Task: estimate the DFT-PBEsol result for CoNiSi in P6_3/mmc.
Answer: density 7.722 g/cm³, mean distance to the nearest neighbour 2.296 Å, lattice constant a 3.840 Å, lattice constant c 4.907 Å and mean distance from the Co site to its 14 nearest neighbours 2.522 Å

Q: What does DFT-PBEsol give for zirconium disulphide in P2_1/c ([001] axis strained uniaxially by -0.75%)?
A: The lattice constant a is 6.040 Å, the lattice constant b is 6.366 Å, the lattice constant c is 6.252 Å, the density is 4.348 g/cm³, the mean distance to the nearest neighbour is 2.524 Å and the shortest distance from Zr to its first shell of neighbours is 2.484 Å.
In experiments on unstrained ZrS2 (hexagonal, P-3m1), the density is 3.82 g/cm³ (theoretical density).

Q: What does DFT-r2SCAN give for PdPt3Se3Te in Pm?
A: The volume is 23 Å³ per atom.

Task: estimate the DFT-r2SCAN result for PbAl2S4 in Cccm (+2% isotropic strain within the (001) plane).
Answer: hole mass (harmonic mean over directions) 0.801 m_e

Task: estimate the PBE+D3(BJ) result for ordered MoSe1.5Te0.5 in P3m1 (-3% isotropic strain within the (0001) plane).
Answer: lowest optical phonon at the zone centre (negative if imaginary) 32.09 cm⁻¹

Task: estimate the PET-OMAD-S (machine-learned potential) result for beta-trigermanium tetranitride in P6_3/m (-0.5% isotropic strain within the (0001) plane).
Answer: energy relative to the unstrained cell 0.778 meV/atom and mean in-plane stress, positive in tension -2.026 GPa

Task: estimate the DFT-r2SCAN result for Lu2NAs in P3m1 (remark: doubtful).
Answer: hole mass (harmonic mean over directions) 1.141 m_e

Task: estimate the PBE+D3 result for w-boron nitride.
Answer: calculated smallest direct gap 8.357 eV
In experiments on BN (hexagonal (layered), P63/mmc), the smallest direct gap is 6.42 eV (film, 300 K, photocurrent excitation spectroscopy).

Task: estimate the DFT-PBEsol result for TaVSe5 in Pm (on the lattice of TaNbSe5).
Answer: net moment 0.3 μB per atom

Task: estimate the DFT-PBEsol result for W2Ta in I4/mmm.
Answer: density of states within about 0.2 eV of the Fermi level 0.379 states/eV per atom, mean Fermi velocity 8.240 10⁵ m/s, Drude plasma energy (mean over directions) 6.877 eV, Drude plasma energy (in the basal plane) 7.067 eV, Drude plasma energy (along c) 6.479 eV and resistivity times mean free path, ρλ (mean over directions) 9.671 10⁻¹⁶ Ω m²

Q: What does DFT-PBE give for PtIrGeSi in Pmn2_1?
A: The density of states within about 0.2 eV of the Fermi level is 0.141 states/eV per atom.

Q: What does DFT-PBE give for GaYN2 in R3m (remark: without LO-TO splitting)?
A: The top optical phonon is 621 cm⁻¹.

Q: What does DFT-PBEsol give for ordered PbS0.25Se0.75 in I4/mmm ([001] axis strained uniaxially by +0.75%) (remark: doubtful: the gap is so narrow that the bands may be crossed or inverted)?
A: The calculated smallest direct gap is 0.143 eV.

Q: What does DFT-PBE give for C15 CaIr2 in Fd-3m?
A: The density of states within about 0.2 eV of the Fermi level is 0.961 states/eV per atom.

Q: What does PBE+U give for Cr3Mn5O12 in R-3?
A: The energy of formation is -2.1 eV per atom.

Q: What does DFT-r2SCAN give for Zr6CN3 in R3 ([0001] axis strained uniaxially by +0.75%)?
A: The density of states within about 0.2 eV of the Fermi level is 0.597 states/eV per atom, the energy relative to the unstrained cell is 0.751 meV/atom and the uniaxial stress, positive in tension is 2.319 GPa.